DFT results

Formula; Functional; Volume [Å³/atom]; expt.
ilmenite ZnSnO₃; rigid-ion Morse (force field); 11.2; -
arsenopyrite FeAsS; LDA; 13.6; volume 14.62 Å³/atom (diffraction)